Computed values

DFT (LDA) run on CuAu-ordered CuGaS2 finished: V/N = 17.7 Å³ per atom; vs measured: CuGaS2 (I-42d): volume 18.75 Å³/atom (diffraction)
DFT-PBEsol run on Ba3In2As3P (space group C2) finished: V/N = 30.8 Å³ per atom